At the PBE+D3(BJ) level, tin-site indium (In<sub>Sn</sub>) in SnPtTe<sub>4</sub> (P2/m, no. 10) (1 in 4) shows a substitutional energy of -0.15 eV.
At the PBE+D3(BJ) level, a 2D slab of GaSbTe<sub>3</sub> (R3m, no. 160) (1 layer) (remark: doubtful) shows a DOS near E<sub>F</sub> (about ±0.2 eV) of 0.269 states/eV per atom.
According to PBE, B2 ScRu (Pm-3m) has a DOS near E<sub>F</sub> (about ±0.4 eV) of 0.887 states/eV per atom, a shear modulus (VRH average) of 55.37 GPa, a Young's modulus (Voigt–Reuss–Hill average) of 147.3 GPa, an elastic tensor component C<sub>11</sub> of 245.5 GPa, an elastic tensor component C<sub>12</sub> of 93.57 GPa and an elastic tensor component C<sub>44</sub> of 44.73 GPa. Experiment gives it a Young's modulus of 155 GPa (B2).
At the PBE level, the Cd<sub>3</sub>SSe<sub>2</sub>(010) surface (Imm2, no. 44) (12.7 Å film) shows a calculated minimum vertical band gap of 1.230 eV.
At the r2SCAN level, Ca<sub>2</sub>MgCdF<sub>8</sub> (Pmm2, no. 25) (remark: doubtful) shows a hole effective mass (harmonic mean over directions) of 3.211 m_0.
At the PBE+D3(BJ) level, Bi<sub>2</sub>Sb<sub>2</sub>S<sub>3</sub>Se<sub>3</sub> (Cm, no. 8) shows a hole effective mass (harmonic mean over directions) of 0.541 m_0.
According to PET-MAD-S 1.6 (machine-learned potential), the (11-20) surface of MgZn2Te3 (P3m1) (4.4 Å film) has a surface energy σ of 0.29 J m-2.
According to r2SCAN, a neutral silicon-on-nickel antisite defect (Si<sub>Ni</sub>) in CoNiSi<sub>4</sub> (R-3m, no. 166) (24-atom cell, from the pure elements) has an energy of formation of 3.48 eV.
At the PBEsol level, SnPbSi<sub>4</sub>Ge<sub>6</sub> (C222, no. 21) (remark: doubtful: it includes the strain energy of another functional's geometry) shows a formation energy of 0.12 eV atom⁻¹.
At the PBEsol level, Sn<sub>7</sub>Ge<sub>3</sub>Si<sub>2</sub> (P3m1, no. 156) shows a calculated energy separation between the highest filled and lowest empty states of 0.000 eV.
According to PBE, niobium-site antimony (Sb<sub>Nb</sub>) (4-fold site) in Nb<sub>8</sub>N<sub>5</sub> (Cmmm, no. 65) (1 in 16) has a DOS near E<sub>F</sub> (about ±0.4 eV) of 0.512 states/eV per atom.
According to PBEsol, the thorium oxyselenide(100) surface (P4/nmm, no. 129) (4.0 Å film) has an electron affinity of 3.29 eV.
At the PBE+D3(BJ) level, selenium disulfide (C2, no. 5) (remark: doubtful) shows a CBM effective mass of 0.35 m_0.
According to optB88-vdW, a neutral Sb-on-As antisite in Sb2AsS2 (C2/m) (30-atom cell, from the pure elements) (remark: doubtful: it includes the strain energy of another functional's geometry) has an energy of formation of 0.20 eV.
At the PBEsol level, the TiW<sub>2</sub>(0001) surface (P-3m1, no. 164) (16.5 Å film) shows an electron work function of 4.14 eV.
According to PBEsol, B2 HfRu (Pm-3m, no. 221) has a cell volume per atom of 16.4 Å^3/atom. Experiment gives it a volume of 16.77 Å³/atom (diffraction).